{"compound": "2H-WSSe", "space_group": "P6_3mc, hexagonal", "method": "optB88-vdW", "V/N [Å3/atom]": 19.9}
{"compound": "Na2PtO6", "space_group": "R-3, rhombohedral", "method": "PBE", "V/N [Å3/atom]": 11.9}
{"compound": "LuSc2AlN4", "space_group": "I-4m2, tetragonal", "method": "AM05", "V/N [Å3/atom]": 11.1}
{"compound": "CrRh2O4", "space_group": "Fd-3m, cubic", "method": "LDA", "remark": "doubtful", "V/N [Å3/atom]": 10.4}
{"compound": "elemental silicon-XII", "system": "uniaxial strain ε = +0.5% along [0001]", "method": "PET-OMAD-S (machine-learned potential)", "V/N [Å3/atom]": 17.7, "experiment": "unstrained Si (Fd-3m): volume = 20.02 Å³/atom (298 K, diffraction)"}
{"compound": "ordered InP0.5As0.5", "space_group": "P-4m2, tetragonal", "system": "(001) in-plane biaxial strain of +1%", "method": "PBEsol", "V/N [Å3/atom]": 26.9}
{"compound": "CdZnO2", "space_group": "P3m1", "system": "+2% biaxial strain in the (0001) plane", "method": "MACE-MPA-0+D3(BJ) (machine-learned potential)", "V/N [Å3/atom]": 14.5}
{"compound": "L12 ScIn3", "system": "uniaxial strain ε = -2.4% along [111]", "method": "PET-OMat-S (machine-learned potential)", "V/N [Å3/atom]": 23.3, "experiment": "unstrained ScIn3 (Pm-3m): volume = 22.18 Å³/atom (diffraction)"}
{"compound": "Rb2Pd3Te4", "space_group": "Fddd, orthorhombic", "method": "PBEsol", "V/N [Å3/atom]": 30.4}
{"compound": "Ca2PbSnF8", "space_group": "P4mm, tetragonal", "method": "PBE+D3(BJ)", "V/N [Å3/atom]": 15.4}
{"compound": "TaNb4P5", "space_group": "R-3m", "system": "at 12 GPa", "method": "MACE-MPA-0 (machine-learned potential)", "V/N [Å3/atom]": 14.4}
{"compound": "silver(I) tellurite", "space_group": "Pma2, orthorhombic", "method": "rev-vdW-DF2", "V/N [Å3/atom]": 14.9, "experiment": "Ag2TeO3 (P21/c): volume = 15.13 Å³/atom (diffraction)"}
{"compound": "ordered Sc0.5Al0.5N", "space_group": "I4_1/amd, tetragonal", "method": "PBEsol", "V/N [Å3/atom]": 9.9}
{"compound": "SrNi2Ge2", "space_group": "I4/mmm, tetragonal", "method": "PBEsol", "V/N [Å3/atom]": 17.3}
{"compound": "RbTlTe2", "space_group": "P6_3/mmc, hexagonal", "method": "WC", "V/N [Å3/atom]": 36.8}
{"compound": "ReSSe", "space_group": "R3m, rhombohedral", "method": "r²SCAN+rVV10", "V/N [Å3/atom]": 19.0}